formula  space group  functional  volume [Å³/atom]  experiment
copper cadmium gallium telluride (CuCd2GaTe4)  I-4  r2SCAN  31.0  -
iridium germanide (Ir3Ge2)  Cmcm  r2SCAN  14.9  -
TaRu3 intermetallic  Pm-3m  r2SCAN  14.5  -
KNaS2O7  P-1  r2SCAN  13.9  volume 14.00 Å³/atom (diffraction)